DFT results

CrBr2 (chromous bromide) (C2/m), at 3 gigapascals | rVV10 (remark: not the ground state; without LO-TO splitting) | highest Γ-point phonon frequency: 262 cm^-1
Hf5SiN8 (R-3m), at 10 gigapascals | PBEsol | unit cell dimension a: 6.239 Å | c-axis length: 14.60 Å | crystal density: 10.45 g/cm³ | mean distance to the closest neighbouring atom: 1.999 Å | shortest Hf–X distance (X in the first shell): 1.958 Å | maximum distance from Hf to its first-shell neighbors: 2.142 Å
RbK3Se2 (P6/mmm) | PET-OMAD-S (machine-learned potential) | V/N: 39.3 Å³/atom
Cs2YAsSe (P-6m2) | r²SCAN | effective mass of electrons: 0.26 m_e
α-cristobalite silicon(IV) oxide | PBE | unit cell dimension a: 5.074 Å | c-axis length: 7.074 Å | crystal density: 2.191 g/cm³ | mean distance to the closest neighbouring atom: 1.636 Å | shortest Si–X distance (X in the first shell): 1.636 Å | maximum distance from Si to its first-shell neighbors: 1.636 Å [measured: a = 4.97, c = 6.92 Å (α cristobalite), density = 2.26 g/cm³ (cristobalite, X-ray density, phase in fly ash sintered at 1200 C, X-ray diffraction)]
YSc2InN4 (Pmm2), under biaxial strain of +1.6% in the (001) plane | PBE | unit cell dimension a: 3.349 Å | length of lattice vector b: 4.741 Å | c-axis length: 6.528 Å | crystal density: 5.602 g/cm³ | mean distance to the closest neighbouring atom: 2.296 Å | shortest In–X distance (X in the first shell): 2.366 Å
Hf3Bi2S3 (P-62m) | PBEsol | E_f: -0.85 eV per atom
MgS (magnesium monosulfide) (P3m1), under biaxial strain of +2% in the (0001) plane | PBE | wavenumber of the lowest-lying optical phonon at the Brillouin zone centre (negative if imaginary): 37.50 cm^-1 | average ε_∞: 4.045 | n_avg (long-wavelength limit, mean over directions): 2.011 | extraordinary minus ordinary refractive index: -0.002 [measured: unstrained MgS (Fm-3m): refractive index = 2.271 (at 589 nm, 298 K); unstrained MgS (rock-salt, Fm-3m): electronic permittivity = 5.11]
Li2HgPb (P63/mmc) | WC | compression modulus: 36 GPa
Mn2OSe (P-4m2), under biaxial strain of +1% in the (001) plane | PET-OMat-S (machine-learned potential) | strain energy: 4.745 meV/atom | direction-averaged in-plane stress σ_ip (positive for tension): 1.340 GPa
gamma-TeO2 (P212121), +0.75% biaxial strain in the (001) plane | MACE-MPA-0 (machine-learned potential) | V/N: 17.1 Å³/atom [measured: unstrained TeO2 (P212121): volume = 15.23 Å³/atom (diffraction)]
HgB2ZrO6 (R-3) | MACE-MPA-0 (machine-learned potential) (remark: without LO-TO splitting) | highest Γ-point phonon frequency: 1142 cm^-1
Ge3HfSn2S9 (Cmmm) | PBEsol | theoretical band gap E_g: 0.00 eV
NbMoAl4 (F222) | LDA (remark: doubtful: it includes the strain energy of another functional's geometry) | E_f: -0.15 eV per atom
ordered BaZr0.5Hf0.5O3 (P4/mmm), with the lattice vectors of Ba2ZrTiO6 | PBEsol | theoretical minimum vertical band gap: 3.442 eV
Li2BiNbO6 (R-3) | PW91 | theoretical band gap E_g: 1.27 eV
PtPdCl8 (Imm2) | PBE | crystal density: 4.039 g/cm³ | mean distance to the closest neighbouring atom: 2.326 Å | unit cell dimension a: 7.817 Å | length of lattice vector b: 8.027 Å | c-axis length: 7.667 Å | average distance from the Cl site to the atoms in its nearest-neighbour shell: 2.393 Å
ordered Hf0.5Ti0.5Si2 (F222) | WC | mean density of states in a window of roughly ±0.2 eV centred on E_F: 0.347 states/eV per atom
CdSiSb2 (P4/mmm) | rSCAN | theoretical band gap E_g: 0.00 eV
Ga4Al2N3P3 (P3m1) | PBE (remark: doubtful: it includes the strain energy of another functional's geometry) | E_f: -0.34 eV per atom
Sc3Ga3WO12 (R3), on the lattice of In3Ga3WO12 | LDA | hole conductivity effective mass (directional harmonic mean): 2.696 m_e
Cu4NH (P-43m) | PBEsol | V/N: 10.6 Å³/atom
BaAl2ZrO6 (R32) | PBE | unit cell dimension a: 5.401 Å | c-axis length: 13.32 Å | crystal density: 5.603 g/cm³ | mean distance to the closest neighbouring atom: 2.017 Å
WReS4 (P-6m2), with the lattice vectors of WReSe4 | rev-vdW-DF2 | mean distance to the closest neighbouring atom: 2.425 Å | average S-site bond length (3 nearest neighbors): 2.425 Å
ordered CuIn0.5Ga0.5O2 (P-3m1), uniaxial strain ε = +2.4% along [1-100] | PBEsol | unit cell dimension a: 3.188 Å | c-axis length: 11.50 Å | crystal density: 6.266 g/cm³ | mean distance to the closest neighbouring atom: 1.897 Å | shortest O–X distance (X in the first shell): 1.832 Å | maximum distance from O to its first-shell neighbors: 2.095 Å
orthorhombic perovskite barium metatitanate, +3.6% (001) biaxial strain, out-of-plane dimension fixed | MACE-MPA-0 (machine-learned potential) | strain energy: 30.83 meV/atom | direction-averaged in-plane stress σ_ip (positive for tension): 9.123 GPa
PbSnTe2 (Pmma), +1% biaxial strain in the (001) plane | PET-OMat-S (machine-learned potential) | V/N: 35.0 Å³/atom
WMoSeTe3 (Pm) | PET-OMAD-S (machine-learned potential) (remark: doubtful: it includes the strain energy of another functional's geometry) | E_f: -0.22 eV per atom
B2 caesium hydride, +0.75% [110]/[001] shear strain | PBE | wavenumber of the lowest-lying optical phonon at the Brillouin zone centre (negative if imaginary): 277.2 cm^-1 | average ε_∞: 3.567
SrZrO3 (strontium zirconium trioxide) (Cmcm) | PBE | theoretical band gap E_g: 3.43 eV
ordered Al0.75In0.25P (P-43m), under biaxial strain of +0.5% in the (001) plane | PBE | effective mass of electrons: 0.46 m_e
MgZn2O3 (Cm), under biaxial strain of +1% in the (010) plane | MACE-MPA-0+D3(BJ) (machine-learned potential) | strain energy: 1.353 meV/atom | direction-averaged in-plane stress σ_ip (positive for tension): 1.817 GPa